DFT results

C₄H₅BrClN₃ [P1̄], at 0.5 GPa; rVV10; cell volume per atom 11.4 Å3/atom [lab value: C4H5BrClN3 (P-1) at ambient pressure: volume = 11.97 Å³/atom (158 K, diffraction)]
ScCuP₂Se₆ [P3̄1c], fixed ScAgP₂Se₆ cell; r2SCAN+D3(BJ); average distance from each atom to its closest neighbor 2.307 Å; avg. NN distance at the Cu site (6 neighbors) 2.728 Å
VPt₃ [Pm3̄m], (001) plane strained biaxially by +1%; GGA-PBEsol; density 18.08 g/cc; average distance from each atom to its closest neighbor 2.735 Å; minimum distance from V to its nearest neighbors 2.735 Å; largest V–ligand distance in the first coordination shell 2.763 Å; lattice strain perpendicular to the (001) planes -1.053 %
Nb3Ru6AlAg2 [Immm]; HSE (remark: doubtful: the average over energy may be far from the value at the Fermi level itself, and can even change the other way); DOS within ~0.4 eV of EF 0.669 states/eV per atom
Co₆PtPd [P4/mmm]; r2SCAN+rVV10; net spin moment 1.53 μB per atom
FeSi [Pm-3m], -1% uniaxial strain along [001]; r²SCAN; cell volume per atom 10.1 Å3/atom
BaC₂ (barium carbide) [C2/c]; HSE; calculated bandgap 3.30 eV
ordered Mg₀.₂Cd₀.₄Hg₀.₄Se [C222₁]; GGA-PBEsol (remark: doubtful: it relaxed to a cell whose proportions differ from the given one's by over 8%); heat of formation -0.54 eV/atom
CsNa₂TaSe₃O [Cm]; HSE; calculated bandgap 3.42 eV
NbFe₄Co [F4̄3m]; DFT-LDA (remark: doubtful: it includes the strain energy of another functional's geometry); heat of formation -0.10 eV/atom
Ti7Fe4Co2 [C2/m], at 12 GPa; GGA-PBEsol; net spin moment 0.12 μB per atom
C₈H₅ClP₄ [P1̄]; DFT-LDA; me* 1.79 mₑ
C₄H₆N₄O₃S₂ [P1̄], at 4 GPa; r2SCAN+D3(BJ); largest O–ligand distance in the first coordination shell 1.434 Å; dilatation ΔV/V -14.20 %
C₂₀H₁₂F₂N₄O₄ [C2/c]; r2SCAN+D3(BJ) (remark: doubtful); hole effective mass (harmonic mean over directions) 9.224 mₑ
SiSe2 [P21/c]; evGW0@PBEsol; calculated smallest valence-to-conduction band gap at the same k-point 3.996 eV
Ba₄RhAg₃ [R3̄m]; GGA-PBEsol (remark: without LO-TO splitting); highest Γ-point phonon frequency 100 cm-1
Lu₃NiGa₂Zn₃ [P6̄2m]; r²SCAN; density 9.380 g/cc; average distance from each atom to its closest neighbor 2.648 Å; a-axis lattice constant 6.740 Å; c 4.136 Å; avg. NN distance at the Zn site (6 neighbors) 2.645 Å
Hf₂WNi₄Ge₄ [Immm]; r²SCAN; heat of formation -0.38 eV/atom
Nb₅MoRu₄ [P4/mmm]; r²SCAN; cell volume per atom 16.0 Å3/atom
ZrSnSi2O8 [I-4], -1.5% biaxial strain in the (001) plane; r²SCAN; lattice strain perpendicular to the (001) planes 1.673 %
Cd₂WNbN₄ [P6̄m2], at 10 GPa; OFR2; DOS within ~0.2 eV of EF 0.346 states/eV per atom
Co₃CuAl₄ [P4/mmm], under uniaxial strain of +2.4% in the [100] direction; OFR2; DOS within ~0.2 eV of EF 0.436 states/eV per atom
In2Al2PAs3 [Cmm2]; MACE-MPA-0 (machine-learned potential); cell volume per atom 25.5 Å3/atom
InN (indium nitride) [P4₂/mnm], -1.5% (001) biaxial strain, out-of-plane dimension fixed; PET-OMat-S (machine-learned potential); strain energy per atom 5.770 meV/atom; half-trace of the in-plane stress tensor (compression negative) -3.753 GPa